formula & space group & method & remark & enthalpy of formation [eV per atom] & experimental value \\
\hline
Li$_2$ZrGeN$_2$O$_2$ & Pmm2, no. 25 & LDA & doubtful: it includes the strain energy of another functional's geometry & -1.78 & - \\
CoGe$_2$I$_6$ & C2/m, no. 12 & r2SCAN+rVV10 & - & -0.55 & - \\
Ga$_4$SnBi$_2$Se (gallium tin bismuth selenide) & I-42m, no. 121 & LDA & - & -0.09 & - \\
LaAuGa2 & R-3m & r2SCAN+SOC & doubtful: it includes the strain energy of another functional's geometry & -0.74 & - \\
ScHgGaAl & Pmmm & r2SCAN & - & -0.40 & - \\
Hf6VMoSi4 & C2/m & PBEsol & - & -0.49 & - \\
Ti$_3$Ta$_3$C$_4$N$_2$ & P4mm, no. 99 & r2SCAN & - & -1.15 & - \\
W$_3$TiSi$_8$ (tungsten titanium silicide) & P4/mmm, no. 123 & HSE06 & doubtful: it includes the strain energy of another functional's geometry & -0.38 & - \\
tetragonal Na4OBrI & I4mm & LDA & doubtful: it includes the strain energy of another functional's geometry & -1.57 & - \\
TaTi$_2$C$_3$ (tantalum titanium carbide) & P-6m2, no. 187 & r2SCAN & - & -0.32 & - \\
Cs4Br2IClF4 & Amm2 & WC & doubtful: it includes the strain energy of another functional's geometry & -1.89 & - \\
TiNbCu$_2$Si$_4$ (titanium niobium copper silicide) & P4mm, no. 99 & WC & - & -0.51 & - \\
MgHg$_3$O$_4$ (magnesium mercury oxide) & Pmmm, no. 47 & TPSS & doubtful: it includes the strain energy of another functional's geometry & -0.76 & - \\
CdAl$_4$N$_4$Te & R3m, no. 160 & r2SCAN & - & -1.12 & - \\
RbSbTe$_2$ & R3m, no. 160 & r2SCAN & - & -0.60 & - \\
HfNiCu intermetallic & I4mm, no. 107 & PBEsol & - & -0.35 & - \\
Na$_2$GeBrCl$_3$ & Amm2, no. 38 & revTPSS & - & -1.38 & - \\
Mg$_5$HgO$_6$ (magnesium mercury oxide) & P4/mmm, no. 123 & MACE-MPA-0 (machine-learned potential) & - & -2.30 & - \\
YCoC2 & Amm2 & SCAN & doubtful: it includes the strain energy of another functional's geometry & -0.43 & - \\
CoCuAl$_2$ intermetallic & Fm-3m, no. 225 & RPA@r2SCAN & - & -0.31 & - \\
Au$_3$AsS$_4$ & Pmn2$_1$, no. 31 & LDA & doubtful: it includes the strain energy of another functional's geometry & 0.01 & - \\
Sr2LuAgF8 & I4/mmm & r2SCAN & - & -3.76 & - \\
K$_2$CdTe$_2$ (potassium cadmium telluride) & Ibam, no. 72 & PET-OMAD-S+D3(BJ) (machine-learned potential) & - & -0.81 & - \\
NaAg$_2$ScCl$_6$ (sodium silver scandium chloride) & R3, no. 146 & PET-OMat-S (machine-learned potential) & - & -1.55 & - \\
Zr$_5$Co$_4$Cu intermetallic & P4/mmm, no. 123 & PBEsol & - & -0.27 & - \\
B$_5$N$_3$PAs & Imm2, no. 44 & r2SCAN+SOC & - & -0.34 & - \\
AgAuInAlS2Se2 & C2 & PBEsol & - & -0.46 & - \\
NiPdIn$_4$ intermetallic & P4/mmm, no. 123 & LDA & - & -0.31 & - \\
CaSc$_2$In$_3$ intermetallic & P4/mmm, no. 123 & PBEsol & - & -0.48 & - \\
TiNbGe & Ima2 & MACE-MPA-0 (machine-learned potential) & - & -0.49 & - \\
spinel cadmium aluminate & - & HSE06 & - & -2.54 & formation enthalpy -1917 kJ/mol, or -2.838 eV/atom (298 K, Kubaschewski's thermochemical tables) \\
Ge$_7$Si$_3$ & R3m, no. 160 & MACE-MPA-0 (machine-learned potential) & - & 0.02 & - \\